[PBEsol+DMFT] TiN, (111) in-plane biaxial strain of -1%: largest local d moment surviving at long times in the paramagnet = 0.081 μ_B, largest equal-time local magnetic moment of any d shell = 1.426 μ_B, quasiparticle mass renormalization = 1.177
[LDA+SOC] MgTiRuIr (#216), (111) in-plane biaxial strain of -1%: average DOS within approximately ±0.2 eV of the Fermi level = 0.719 states/eV per atom, ⟨v_F⟩ = 4.128 10⁵ m/s
[DFT (r2SCAN)] Cs₂PuBr₆ (#164): maximum site-projected spin moment = 4.452 μ_B
[vdW-DF3-opt2] alpha-PbO₂, -0.5% uniaxial strain parallel to [100]: elastic strain energy = 0.083 meV atom⁻¹, stress along the uniaxial loading direction (positive for tension) = -0.358 GPa
[PET-OMAD-S (machine-learned potential)] La₄In₃Ga (#166): formation enthalpy = -0.54 eV/atom
[SevenNet-l3i5 (machine-learned potential)] W4Nb3Mo (Cm): formation enthalpy = -0.10 eV/atom
[HISS] Cu2SnS3 (Imm2), -1% biaxial strain in the (001) plane: atomic volume = 20.0 Å^3/atom; vs experiment: unstrained Cu2SnS3 (Cc): volume 20.11 Å³/atom (diffraction)
[SCAN+rVV10] BaCuTe2 (I-4m2): formation enthalpy = -0.96 eV/atom